DFT results

With r2SCAN meta-GGA, we obtain for the strontium ruthenium hydride Sr2RuH6 [Fm-3m] a cell parameter a of 7.591 Å, a ρ_calc of 4.287 g cm⁻³, a mean nearest-neighbor separation of 1.933 Å, a shortest bond length from Ru to its first coordination sphere of 1.716 Å and a longest center-to-vertex distance in the Ru coordination polyhedron of 1.716 Å. Experimentally, Sr2RuH6 (Fm-3m) has a = 7.6 Å (diffraction) and a density of 4.25 g/cm³ (fluorite-type metal lattice).
Calculations on HgBiOSe [C2] with AM05 yield a calculated minimum direct energy gap of 1.461 eV.
Calculations on AgGa2AsSe2 [I-4m2] with DFT-LDA yield a cell volume per atom of 23 Å3/atom.
With GGA-PBEsol, we obtain for In3Ir2Ag [P4/mmm] (on the lattice of Cd3Ir2Ag) a minimum optical phonon frequency ω_min at the Γ point (imaginary modes negative) of 66.51 1/cm.
Calculations on GeNb2GaSb2 [P-4m2] with HSE06 hybrid DFT yield a minimum optical phonon frequency ω_min at the Γ point (imaginary modes negative) of 111.5 1/cm.
With HSE06 hybrid DFT, we obtain for the hafnium niobium selenide HfNb3Se6 [R-3] a calculated band-gap energy of 1.1 eV.
Calculations on intermetallic InGa [P-6m2] with TPSS yield an electronic DOS in a window of about ±0.2 eV centered on the Fermi energy of 0.438 states/eV per atom and a ⟨vF⟩ of 13.49 10⁵ m/s.
Calculations on In3P2As [P-3m1] with PET-MAD-S 1.6 (machine-learned potential) yield a G_VRH of 39.62 GPa, a Young's modulus (Voigt–Reuss–Hill average) of 100.5 GPa, a second-order elastic constant C11 of 123.1 GPa, a second-order elastic constant C12 of 44.51 GPa, a second-order elastic constant C13 of 49.51 GPa and a second-order elastic constant C33 of 116.2 GPa.
Calculations on NbCu [P2/m] with vdW-DF3-opt2 yield a calculated band-gap energy of 0.0 eV.
Calculations on the sodium scandium bismuth oxide NaScBi2O6 [R3] (+3% biaxial strain in the (0001) plane, other dimensions held) with MACE-MPA-0 (machine-learned potential) yield a strain energy Es of 19.43 meV/atom and a mean in-plane stress σ∥ (positive = tensile) of 6.604 GPa.
With r2SCAN meta-GGA, we obtain for Mg4Cu3Ga [P4/mmm] a cell volume per atom of 16 Å3/atom.
Calculations on Li2ZnGeS2Se2 [C2] with HSE06 hybrid DFT yield a calculated band-gap energy of 2.8 eV.
Calculations on Na2GeN2 [I4/mmm] (+1.5% biaxial strain in the (100) plane) with HSEsol yield a minimum optical phonon frequency ω_min at the Γ point (imaginary modes negative) of 97.52 1/cm.
Calculations on intermetallic Rh2MnAl [P4/mmm] with HSE06 hybrid DFT yield a calculated band-gap energy of 0.0 eV.
Calculations on SrAuCuGe2 [I-4m2] (+1.5% biaxial strain in the (001) plane) with HSE06 hybrid DFT yield a minimum optical phonon frequency ω_min at the Γ point (imaginary modes negative) of 34.81 1/cm.
With r2SCAN meta-GGA, we obtain for SrCd2PbTeSe3 [Pm] (remark: without LO-TO splitting) a highest phonon wavenumber at q = 0 (without LO–TO splitting) of 197 1/cm.
With optB86b-vdW+U, we obtain for Mg5ZnS2Te4 [P3m1] (+2.4% biaxial strain in the (0001) plane, other dimensions held) a calculated band-gap energy of 1.6 eV.
Calculations on Zn4SeTe3 [R-3m] with GGA-PBEsol yield an E_f of -0.2 eV/atom.
With PBEsol+D3(BJ), we obtain for the magnesium indium gallium sulfide MgInGa4S8 [F-43m] (-1% uniaxial strain along [111]) an electronic DOS in a window of about ±0.4 eV centered on the Fermi energy of 0.183 states/eV per atom.
Calculations on CdHfF6 [Fm-3m] with GGA-PBEsol (remark: without LO-TO splitting) yield a highest phonon wavenumber at q = 0 (without LO–TO splitting) of 647 1/cm.
With HSE06 hybrid DFT, we obtain for AgCu2SbTe4 [I-42m] (at 4 GPa) (remark: doubtful) a calculated band-gap energy of 0.5 eV.
Calculations on the potassium iridium sulfide KIrS2 [P-3m1] with LDA (VWN) yield a hole effective mass mh* harmonically averaged over directions of 0.915 m_0.
With GGA-PBEsol, we obtain for intermetallic YPt2Al [R-3m] (remark: doubtful) a bulk resistivity × MFP, c direction of 15.66 10⁻¹⁶ Ω m².
With HSE06 hybrid DFT, we obtain for intermetallic Hf3NbAl2 [P-3m1] an electronic DOS in a window of about ±0.2 eV centered on the Fermi energy of 0.616 states/eV per atom.
With r2SCAN+D3(BJ), we obtain for Sc2H2ClBr3 [P3m1] a cell volume per atom of 19 Å3/atom.
With DFT-LDA, we obtain for the gold sulfide AuS [C2/m] (-0.75% biaxial strain in the (100) plane) a calculated minimum direct energy gap of 1.400 eV.
Calculations on the tin selenide SnSe2 [R3m] with r2SCAN+D3(BJ) yield a cell volume per atom of 25 Å3/atom. In the lab, SnSe2 (P-3m1) shows a volume of 25.64 Å³/atom (diffraction).
With HSE06 hybrid DFT, we obtain for the magnesium cadmium zinc telluride MgCdZnTe3 [R3m] a calculated band-gap energy of 2.0 eV.
With rVV10, we obtain for NbTe2Cl2 [C2/m] a cell volume per atom of 28 Å3/atom.
With vdW-DF2, we obtain for ZrV2S4Se2 [P-3m1] an E_f of -1.1 eV/atom.
Calculations on intermetallic Mg2La3In [Cmmm] with DFT-LDA yield an electronic DOS in a window of about ±0.2 eV centered on the Fermi energy of 1.143 states/eV per atom.
Calculations on the scandium indium sulfide Sc2InS [R3m] with MACE-MPA-0 (machine-learned potential) yield a K0 of 67 GPa.